Calculated properties

formula  space group  functional  maximum aqueous decomposition free energy per molybdenum atom between −0.2 and 0.2 V at pH 0 [eV]
Mo6 Se8 Tl1  R3̄  derived from a Pourbaix diagram (r2SCAN, with tabulated energies of ions and oxides)  0.65
PbMo₆S₈ Chevrel phase  -  derived from a Pourbaix diagram (r2SCAN, with tabulated energies of ions and oxides)  0.65